## TaTi$_{4}$N$_{4}$ (#87)
hybrid DFT (HSE06) results
calculated energy gap: 0.0 eV

## RaFAt (#129)
hybrid DFT (HSE06) results
mean atomic volume: 33 Å3/atom

## TaZrHfTe$_{6}$ (#8)
rVV10 results
E$_{f}$: -0.6 eV atom⁻¹

## Cd5ZnSe3Te3 (P3m1), Bi substituting for Te (site 2 of 3), 1 in 9
r2SCAN+D4 results
substitution energy E$_{sub}$: 2.2 eV

## Zr6AlN (R-3), (11-20) surface, 4.2 Å film
N12 results
remark: doubtful: it includes the strain energy of another functional's geometry
surface energy γ: 1.9 J/m²

## Ag$_{5}$Pd$_{2}$La$_{4}$ (#2), neutral vacancy on the silver sublattice (site 3 of 3), relative to the pure elements, supercell of 33 atoms
hybrid DFT (HSE06) results
remark: doubtful: it includes the strain energy of another functional's geometry
formation energy E$_{f}$: 0.4 eV

## SnCu$_{8}$ (#139), neutral tin-on-copper antisite defect (next to 10 Cu and 2 Sn), Cu-rich case, periodic cell with 27 atoms
DFT (PBEsol) results
remark: doubtful
formation energy E$_{f}$: 1.0 eV

## InGa3Al4N8 (P1), neutral Al-on-Ga antisite (site 2 of 3), 32-atom cell
DFT (r2SCAN) results
calculated widest gap in the density of states around E$_{F}$: 2.459 eV
calculated HOMO-LUMO gap: 2.459 eV

## Sn$_{3}$PO$_{4}$F$_{3}$ (#146), phosphorus-site arsenic, sublattice concentration 1/4
DFT (r2SCAN) results
remark: doubtful
substitution energy E$_{sub}$: 4.0 eV

## NiPtCu12 (P-1)
HSE12s results
density of states N(E) averaged over approximately E$_{F}$ ± 0.4 eV: 0.259 states/eV per atom

## ordered PtS$_{0.75}$Se$_{1.25}$ (#8)
r2SCAN+D3(BJ) results
mean atomic volume: 20 Å3/atom

## GaCo$_{2}$Ir (110) (#216), thickness t = 4.1 Å
DFT (r2SCAN) results
workfunction: 4.8 eV

## InAsO$_{4}$ (#63), indium-site lead, sublattice concentration 1/8
vdW-DF-C09 results
remark: doubtful: it includes the strain energy of another functional's geometry
substitution energy E$_{sub}$: 2.2 eV

## Ag$_{2}$S$_{3}$ (#43)
optB86b-vdW results
calculated widest gap in the density of states around E$_{F}$: 0.894 eV
calculated HOMO-LUMO gap: 0.894 eV

## c-Zr$_{3}$N$_{4}$ (#220), zirconium-site rhodium, sublattice concentration 1/12
DFT (r2SCAN) results
unit-cell parameter a: 6.783 Å
average nearest-neighbor distance at the 8-coordinate dopant site: 2.335 Å
volume change per atom: 0.259 %

## Th2S2SeH2, As substituting for Se in a sheet, 1 in 4
DFT (r2SCAN) results
substitution energy E$_{sub}$: 2.8 eV

## CsRb3Ag2PAs (Pm)
DFT (PBEsol) results
hole conductivity effective mass (directional harmonic mean): 1.568 m0
mixing enthalpy with respect to Amm2 Cs$_{4}$Ag$_{2}$PAs and Amm2 Rb$_{4}$Ag$_{2}$PAs: 4.710 meV per atom

## La2CoPdC (P4/mmm), neutral Pd-on-Co antisite, 30-atom cell, from the pure elements
SOGGA results
remark: doubtful: it includes the strain energy of another functional's geometry
formation energy E$_{f}$: -0.3 eV

## TiNbW2N4 (Amm2), neutral N interstitial, 24-atom cell
WC results
density of states N(E) averaged over approximately E$_{F}$ ± 0.4 eV: 0.239 states/eV per atom

## Ga2Al3N5 (I-4m2), Sn substituting for Al (site 1 of 2), 1 in 15
hybrid DFT (HSE06) results
calculated widest gap in the density of states around E$_{F}$: 3.657 eV
calculated HOMO-LUMO gap: 0.000 eV
measured: Al0.6Ga0.4N (alloy, wurtzite, P63mc): band gap 4.72 eV (film, 295 K, optical transmission)

## Sc$_{8}$As$_{3}$SeS$_{4}$ (#166), arsenic-site tin, sublattice concentration 1/6
DFT (r2SCAN) results
density of states N(E) averaged over approximately E$_{F}$ ± 0.4 eV: 0.411 states/eV per atom

## In4Ga2N3As3 (P3m1), Mg substituting for In (site 4 of 4), 1 in 16
PET-OMat-S (machine-learned potential) results
substitution energy E$_{sub}$: -1.2 eV

## SnZrS$_{4}$ (#15)
rev-vdW-DF2 results
mean atomic volume: 23 Å3/atom

## IrMnZr (#12)
SOGGA results
density of states N(E) averaged over approximately E$_{F}$ ± 0.4 eV: 0.930 states/eV per atom
largest atomic spin magnetic moment: 2.182 Bohr magnetons

## Cs2PbGeSb2 (Cm)
AM05 results
remark: doubtful: it includes the strain energy of another functional's geometry
mixing enthalpy with respect to P63mc CsGeSb and P63mc CsPbSb: 13.48 meV per atom

## GaSb
PBE0 results
remark: doubtful: differences from other cells or methods may come from unequal k-meshes, smearings or other settings
calculated widest gap in the density of states around E$_{F}$: 1.597 eV
calculated HOMO-LUMO gap: 1.597 eV
measured: band gap 0.68 eV (sphalerite, 298 K)

## Rh$_{3}$Zr$_{2}$Si (#166), silicon-site tin, sublattice concentration 1/4
HSE12s results
density of states N(E) averaged over approximately E$_{F}$ ± 0.4 eV: 0.450 states/eV per atom

## GaV$_{5}$Ge$_{2}$ (#15), neutral vacancy on the vanadium sublattice (6-fold site), cell size N$_{atoms}$ = 32
SG4 results
density of states N(E) averaged over approximately E$_{F}$ ± 0.4 eV: 0.876 states/eV per atom

## Al$_{3}$In$_{3}$P$_{5}$As (#1), indium-site silicon (site 2 of 3), sublattice concentration 1/6
DFT (PBEsol) results
substitution energy E$_{sub}$: 0.9 eV

## IrRaNaH$_{6}$ (#216), neutral iridium-on-sodium antisite defect, relative to the pure elements, supercell of 36 atoms
DFT (r2SCAN) results
remark: doubtful: the run may have ended in a false, metastable or unconverged electronic or spin state
formation energy E$_{f}$: 7.3 eV

## AlTl$_{2}$NaF$_{6}$ (#225), thallium-site mercury, sublattice concentration 1/8
hybrid DFT (HSE06) results
substitution energy E$_{sub}$: 2.4 eV

## FeSr$_{2}$O$_{3}$ (#71)
hybrid DFT (HSE06) results
remark: doubtful: it includes the strain energy of another functional's geometry
E$_{f}$: -2.4 eV atom⁻¹